Compound, Symmetry, System, measured, Functional, Remark, Result
GaAlN2, Cm, "(010) surface, 6.3 Å film", -, HSE06@PBE, -, theoretical band gap 3.60 eV
Na4Ag2SbAs, Amm2, -, -, revPBE, -, hole mass (harmonic mean over directions) 0.442 m_e
Co3NiB2, Fmm2, "(110) surface, 5.4 Å film", -, PBE, -, net magnetic moment 0.59 μB/atom
Bi2GeO5, Cmc21, "neutral F interstitial defect (F_{i}), cell size N_atoms = 32", -, r2SCAN, -, largest shift of a host atom 0.863 Å
Si2CGe, P3m1, -, -, PBEsol, -, lattice constant a 3.378 Å; lattice constant c 18.05 Å
Ba2Sn(010) slab, Pnma, film 8.5 angstroms in thickness, -, PBE, -, work function 2.63 eV
Li6ZnCl8, Fm-3m, "neutral Cl monovacancy (V_{Cl}) (6-fold site), cell size N_atoms = 30", -, PBE, -, theoretical gap between filled and empty levels 0.190 eV
ordered SnS0.5Se1.5, Pm, "two-dimensional crystal, layer number N = 1", -, PBE+D3(BJ), -, theoretical smallest direct gap 0.890 eV
thortveitite-type Mn2V2O7(010) slab, -, film 8.5 angstroms in thickness, -, LDA, -, largest spin moment on one atom 3.523 μB
Zn3SSeTe, P3m1, "neutral Zn antisite on the Te site (Zn_{Te}), vs. pure elements, 24 atoms/cell", -, PBE+D3, doubtful: it includes the strain energy of another functional's geometry, formation energy 2.91 eV
CsFe2SiAs, I4mm, "K substituting for Cs, 1 in 5", -, PBEsol, -, density of states within about 0.4 eV of the Fermi level 0.796 states/eV per atom; spin polarisation near the Fermi level -61.26 %; net spin moment of the cell 11.51 μB; largest spin moment on one atom 1.387 μB
SrS2, I4/mcm, "neutral S interstitial, 24-atom cell", "SrS2 (C2/c): band gap = 2.47 eV (nanostructure, diffuse reflectance)", PBEsol, -, theoretical widest gap near the Fermi level 1.185 eV; theoretical gap between filled and empty levels 1.185 eV
CaAgGe, P-62m, -, -, r2SCAN, -, density of states within about 0.4 eV of the Fermi level 0.509 states/eV per atom
C49 ZrSi2(001) slab, -, film 3.7 angstroms in thickness, -, r2SCAN, -, density of states within about 0.2 eV of the Fermi level 0.476 states/eV per atom
VWSi4, Cmmm, "(010) surface, 11.7 Å film", -, MACE-MPA-0 (machine-learned potential), -, surface energy 1.89 J/m2
ordered Sn0.125Si0.375Ge0.5, P-43m, -, -, r2SCAN, -, density 4.460 g/cm³; mean distance to the nearest neighbour 2.445 Å; lattice constant a 5.685 Å; mean distance from Si to its 4 nearest neighbours 2.427 Å; mean distance from Sn to its 4 nearest neighbours 2.574 Å
LaLu5Sc2O12, Cm, -, -, PBE, doubtful: it includes the strain energy of another functional's geometry, formation energy -3.42 eV/atom
ScVSi2(010) slab, Pmc21, film 10.1 angstroms in thickness, -, LDA, doubtful: it includes the strain energy of another functional's geometry, surface energy 2.24 J/m2
orthorhombic CaCl2, Pnnm, "(010) surface, 16.0 Å film", -, r2SCAN, -, electron affinity 2.27 eV
Janus SnSSe, -, -, -, HSE06@PBE, -, theoretical smallest direct gap 2.004 eV
HfZrSeS5, -, two-dimensional crystal, -, PBE, -, formation energy -1.20 eV/atom
AlB2-type LuB2(11-20) slab, -, film 8.0 angstroms in thickness, -, rev-vdW-DF2, doubtful, density of states within about 0.2 eV of the Fermi level 0.369 states/eV per atom
HfZr2TiO8, Cmmm, "La incorporated on the Zr sublattice (La_{Zr}), 12.5% La doping", -, TPSS, -, theoretical widest gap near the Fermi level 2.654 eV; theoretical gap between filled and empty levels 0.000 eV
ordered Hg0.8Zn0.2Te(100) slab, Imm2, film 4.5 angstroms in thickness, -, LDA, -, ionization energy 5.19 eV